r2SCAN+D3(BJ) predicts that α-BiI (space group C2/m, monoclinic) (started as C2/m (form 2)) (remark: doubtful: it includes the strain energy of another functional's geometry) has a formation energy per atom of -0.51 eV per atom. r²SCAN predicts that CrMoB8 (space group C2/m, monoclinic) (remark: doubtful: it includes the strain energy of another functional's geometry) has a formation energy per atom of -0.19 eV per atom. PBE+U predicts that EuAu4Pb6 (space group I-42m) has a formation energy per atom of -0.16 eV per atom. PBE+rVV10L gives Mn2FeNi (space group P4/mmm, tetragonal) a formation energy per atom of 0.05 eV per atom. GGA-PBEsol gives SnGe2Te3 (space group P4/mmm, tetragonal) a formation energy per atom of -0.13 eV per atom. LDA gives GeYSb3Te7 (space group P3m1, trigonal) (remark: doubtful: it includes the strain energy of another functional's geometry) a formation energy per atom of -0.35 eV per atom. r2SCAN+rVV10 gives Pb8S2Se3Te3 (space group Pmm2) (remark: doubtful: it includes the strain energy of another functional's geometry) a formation energy per atom of -0.58 eV per atom. GGA-PBE gives NaLiNb2O6 (space group R3, rhombohedral) a formation energy per atom of -2.54 eV per atom. r²SCAN predicts that Ga2Al3As5 (space group R3m, rhombohedral) has a formation energy per atom of -0.56 eV per atom. GGA-PBE predicts that KLaHf2O6 (space group Pmm2, orthorhombic) (remark: doubtful: it includes the strain energy of another functional's geometry) has a formation energy per atom of -3.33 eV per atom. PET-OMat-S (machine-learned potential) predicts that half-Heusler ZrCoBi has a formation energy per atom of -0.42 eV per atom. GGA-PBE gives Sc2CrSiN4 (space group P-6m2) a formation energy per atom of -0.77 eV per atom. GGA-PBEsol gives CdZnSeTe (space group P3m1, trigonal) (remark: doubtful: it includes the strain energy of another functional's geometry) a formation energy per atom of -0.47 eV per atom. LDA predicts that SnSiC2 (space group P3m1, trigonal) has a formation energy per atom of 0.42 eV per atom. PET-OMat-S (machine-learned potential) predicts that FeCoPdNi (space group Pmmm, orthorhombic) has a formation energy per atom of -0.03 eV per atom. MS2 gives BiTiO3 (space group R-3c) (remark: doubtful: it includes the strain energy of another functional's geometry) a formation energy per atom of -2.05 eV per atom. revTPSS gives Sc2LuAlO6 (space group P-6m2, hexagonal) (remark: doubtful: it includes the strain energy of another functional's geometry) a formation energy per atom of -3.30 eV per atom. PET-MAD-S 1.6 (machine-learned potential) gives Ag2FBr (space group Amm2, orthorhombic) a formation energy per atom of -0.78 eV per atom. PET-MAD-S 1.6 (machine-learned potential) gives InBNP (space group Amm2, orthorhombic) (remark: doubtful: it includes the strain energy of another functional's geometry) a formation energy per atom of 0.54 eV per atom. GGA-PBEsol gives CsTlGe2Cl6 (space group P4/mmm, tetragonal) a formation energy per atom of -1.15 eV per atom. optB88-vdW predicts that SiGe (space group Imm2, orthorhombic) has a formation energy per atom of 0.03 eV per atom. r²SCAN predicts that Al3P2As (space group Imm2) has a formation energy per atom of -0.71 eV per atom. r²SCAN predicts that Sn2C3Si3 (space group Pm) has a formation energy per atom of 0.72 eV per atom. GGA-PBEsol gives beta-Si3N4 (started as P63/m) a formation energy per atom of -1.26 eV per atom. As measured, it has a formation enthalpy of -1.226 eV/atom (powder, 298.15 K, fluorine combustion calorimetry).